Simulation summary

According to MACE-MPA-0 (machine-learned potential), InBAs₂ (space group R3m) has a volume of 21 Å³/atom.

According to HSE06, ScMnGe (space group Pnma) (remark: not the ground state) has a volume of 18 Å³/atom.

According to PET-OMAD-S (machine-learned potential), Ba₂HfNbO₆ (space group Fm3̄m) (+3% biaxial strain in the (111) plane) has a volume of 14 Å³/atom.

At the r2SCAN level, NbRu₂Ni (space group P4/mmm) (-1.2% biaxial strain in the (100) plane) shows a volume of 14 Å³/atom.

As measured, unstrained Ca3GeO (Pm-3m) has a volume of 21.14 Å³/atom (diffraction). At the HSE06 level, Ca₃GeO (space group Imma) (+2% uniaxial strain along [100]) shows a volume of 21 Å³/atom.

According to r2SCAN+D3(BJ), C2H6Mg (space group P21/c) has a volume of 8 Å³/atom.

When unstrained LuVO4 (I41/amd) is measured, the volume is 12.80 Å³/atom (298 K, diffraction). According to PBEsol, scheelite LuVO₄ (+2.4% uniaxial strain along [100]) has a volume of 11 Å³/atom.

According to r2SCAN, TaTiNi₂ (space group P4/mmm) has a volume of 14 Å³/atom.

According to HSE06+D3(BJ), TiPt₂S₂Se₄ (space group P3m1) has a volume of 19 Å³/atom.

At the r2SCAN level, Pd₃In₇ (space group Im3̄m) (+1.2% uniaxial strain along [001]) shows a volume of 22 Å³/atom.

According to PET-OMat-S (machine-learned potential), ScMnSn (space group Pnma) has a volume of 20 Å³/atom.

At the PET-OMat-S (machine-learned potential) level, RhCu2Al4 (space group C2/m) shows a volume of 14 Å³/atom.

Experiment gives Ba4Ta2O9 (P63/m) at ambient pressure a volume of 17.83 Å³/atom (diffraction). At the optPBE-vdW level, Ba4Ta2O9 (space group P63/m) (at 4 GPa) shows a volume of 17 Å³/atom.

Experimentally, unstrained Ta2O5 (Pmmm) has a volume of 12.73 Å³/atom (diffraction). At the r2SCAN level, Ta2O5 (space group Pbam) (-2% uniaxial strain along [100]) shows a volume of 17 Å³/atom.

At the r2SCAN level, CdHg4STe4 (space group Imm2) shows a volume of 33 Å³/atom.

In the lab, RbMnSb (P4/nmm) shows a volume of 31.60 Å³/atom (diffraction). At the PBEsol level, RbMnSb (space group P4/nmm) shows a volume of 30 Å³/atom.